| formula | symmetry | case | theory | remark | result | experiment |
|---|---|---|---|---|---|---|
| Mn6AuGaC2 | P4/mmm | +1% biaxial strain in the (100) plane | SevenNet-l3i5 (machine-learned potential) | - | strain energy E_s 1.953 meV/atom; ⟨σ_∥⟩ (tension positive) 2.583 GPa | - |
| RbAgCl₂ | P3̄m1, trigonal | - | r2SCAN | - | hole effective mass (harmonic mean over directions) 1.536 m₀ | - |
| MnFePtNi | Pmmm, orthorhombic | - | PBEsol | - | longest center-to-vertex distance in the Ni coordination polyhedron 2.601 angstrom | - |
| 2H-aluminum nitride | - | (0001) biaxial strain, ε = +0.75% | SevenNet-l3i5 (machine-learned potential) | - | strain energy E_s 1.608 meV/atom; ⟨σ_∥⟩ (tension positive) 3.191 GPa | - |
| SnGe5Si2 | R3m | -0.75% biaxial strain in the (0001) plane | LDA | - | DOS near E_F (about ±0.2 eV) 0.049 states/eV per atom; strain energy E_s 1.393 meV/atom; ⟨σ_∥⟩ (tension positive) -1.279 GPa | - |
| lonsdaleite (C) | P63/mmc | - | GFN1-xTB (tight binding) | without LO-TO splitting | highest-frequency Γ mode without LO–TO splitting 1330 cm⁻¹ | C (diamond, Fd-3m): highest zone-centre phonon 1332 cm⁻¹ (single crystal, T2g, Raman) |
| LaPb₂TaO₆ | Pmm2, orthorhombic | - | HSE06@PBE | - | calculated direct band gap 3.213 eV | - |
| AlBAs₂ | I2₁2₁2₁, orthorhombic | -3% uniaxial deformation along [001] | r2SCAN | - | cell volume per atom 18 A^3/atom | - |
| WPb2 | P6222 | -1% biaxial strain in the (0001) plane | EAM (force field) | - | cell volume per atom 26 A^3/atom | - |
| CaZrPb2Si2 | Imm2 | - | PET-OMat-S (machine-learned potential) | without LO-TO splitting | highest-frequency Γ mode without LO–TO splitting 352 cm⁻¹ | - |
| HgMn3S2Te2 | P3m1 | - | PBEsol | - | mass per unit volume 5.448 g/cm3; nearest-neighbor distance averaged over all atoms 2.499 angstrom; a-axis length 4.181 angstrom; c-axis length 13.79 angstrom; average Mn-site bond length (4 nearest neighbors) 2.548 angstrom | - |
| Ni3Sn2Sb2 | C2/m | -1.5% uniaxial strain along [001] | LDA | - | longest center-to-vertex distance in the Ni coordination polyhedron 2.817 angstrom; strain averaged over the two transverse directions 0.507 % | - |
| cesium lithium tungstate | F4̄3m, cubic | - | PBE0@PBE | - | calculated direct band gap 6.703 eV | - |
| Mg2H2SiO5 | Imm2 | - | PBE+D3(BJ) | - | cell volume per atom 12 A^3/atom | - |
| antimony selenide | Pnma, orthorhombic | -4.5% uniaxial deformation along [001] | PET-OMat-S+D3(BJ) (machine-learned potential) | - | cell volume per atom 26 A^3/atom | unstrained Sb2Se3 (Pnma): volume 26.92 Å³/atom (diffraction) |
| lithium tetraiodoaluminate | Pban, orthorhombic | - | PBE+D3(BJ) | - | mass per unit volume 4.045 g/cm3; nearest-neighbor distance averaged over all atoms 2.596 angstrom | - |
| Ga₂Al₃P₃As₂ | R3m, rhombohedral | (0001) plane strained biaxially by +1.5%, remaining dimensions unchanged | PBEsol+D3 | - | electron effective mass m* 0.11 m₀ | - |
| HfZr3S8 | C2/m | - | WC | doubtful: it includes the strain energy of another functional's geometry | E_f -1.4 eV/atom | - |
| GeCO₄ | P2₁, monoclinic | - | PBEsol | - | cell volume per atom 10 A^3/atom | - |
| GeSi3 | Fmm2 | -0.5% uniaxial strain along [001] | PBEsol | - | cell volume per atom 22 A^3/atom | - |
| Cd2HgZn3Te6 | P3m1 | - | PBEsol | - | electron effective mass m* 0.04 m₀ | - |
| molybdenum trioxide | - | ultrathin sheet | PBE | - | a-axis length 3.679 angstrom; unit-cell edge length b 3.929 angstrom; nearest-neighbor distance averaged over all atoms 1.766 angstrom; thickness t measured between outermost atomic centres 6.384 angstrom; smallest first-neighbour distance of molybdenum 1.680 angstrom | - |
| CoAg₂Al | P3m1, trigonal | pressurized to 10 GPa | PBEsol | - | DOS near E_F (about ±0.2 eV) 0.618 states/eV per atom; mean Fermi velocity ⟨v_F⟩ 4.053 10⁵ m/s; spin polarisation of the electronic states near the Fermi level -20.36 %; maximum site-projected spin moment 0.776 μ_B | - |
| Janus SnSSe | P3m1 | - | PBE+D3(BJ) | - | C33 31.08 GPa; C44 10.87 GPa | - |
| rhombohedral barium titanate | - | (101̄0) biaxial strain, ε = +1.6% | PBE | doubtful | hole effective mass (harmonic mean over directions) 1.488 m₀ | - |
| Fe₇NiB₄ | Amm2, orthorhombic | pressurized to 2.5 GPa | optB86b-vdW | - | total magnetic moment per atom 1.1 Bohr magnetons per atom | - |
| Fe₂CoNi | Cm, monoclinic | - | WC | - | DOS near E_F (about ±0.2 eV) 0.926 states/eV per atom; mean Fermi velocity ⟨v_F⟩ 2.595 10⁵ m/s; spin polarisation of the electronic states near the Fermi level -57.89 %; maximum site-projected spin moment 2.589 μ_B | - |
| zinc-blende mercury selenide | F4̄3m, cubic | (111) biaxial strain, ε = -1.2% | PBEsol | - | strain energy E_s 2.393 meV/atom; ⟨σ_∥⟩ (tension positive) -0.992 GPa | - |
| Ba4ScSbTa2O12 | P4/mmm | +2% uniaxial strain along [110] | r2SCAN | - | DOS near E_F (about ±0.4 eV) 0.126 states/eV per atom | - |
| CdCo₂O₃ | C2/m, monoclinic | (001) biaxial strain, ε = +1% | PBE | - | DOS near E_F (about ±0.4 eV) 0.608 states/eV per atom; maximum site-projected spin moment 2.360 μ_B; strain energy E_s 1.202 meV/atom; ⟨σ_∥⟩ (tension positive) 2.232 GPa | - |
| HfSiC₂ | P4̄m2, tetragonal | - | WC | - | calculated energy gap 0.0 eV | - |
| PtTl₄ | Im3̄m, cubic | - | LAK | - | DOS near E_F (about ±0.2 eV) 0.613 states/eV per atom | - |